Cu2LuYTe4 in P2/m was studied in DFT (PBEsol), where its cell volume per atom equals 26.4 Å^3/atom.

CuSb2 in Pnnm was studied in DFT (PBEsol), where its cell volume per atom equals 22.5 Å^3/atom.

PdNiGeSi in Pmn21 was studied in PET-OMat-S (machine-learned potential), where its cell volume per atom equals 14.4 Å^3/atom.

Within MACE-MPA-0 (machine-learned potential), Sn2ZnMgAs4 in I-4 is found to have a cell volume per atom of 27.3 Å^3/atom.

CuKS in Pnma was studied in r2SCAN+SOC, where its cell volume per atom equals 29.4 Å^3/atom.

HgMg5O6 in C2/m was studied in MACE-MPA-0 (machine-learned potential), where its cell volume per atom equals 10.5 Å^3/atom.

In experiments on BPO4 (I-4) at ambient pressure, the volume is 10.38 Å³/atom (diffraction). cristobalite-type boron phosphate (P = 8 GPa) was studied in DFT (r2SCAN), where its cell volume per atom equals 9.4 Å^3/atom.

YHSe2 in P2_1/m was studied in r2SCAN+D3(BJ), where its cell volume per atom equals 24.0 Å^3/atom.

Ac4N2O2BrCl in C222 was studied in DFT-LDA, where its cell volume per atom equals 22.7 Å^3/atom.

Au4SiP in R-3m was studied in TM, where its cell volume per atom equals 17.8 Å^3/atom.

Within DFT (r2SCAN), Ga2AlN3 in P31m is found to have a cell volume per atom of 11.0 Å^3/atom.

Measurements on GeO2 (P42/mnm) at ambient pressure find a volume of 9.20 Å³/atom (diffraction). Within r2SCAN+D3(BJ), germanium dioxide in Ibam (P = 6 GPa) is found to have a cell volume per atom of 11.7 Å^3/atom.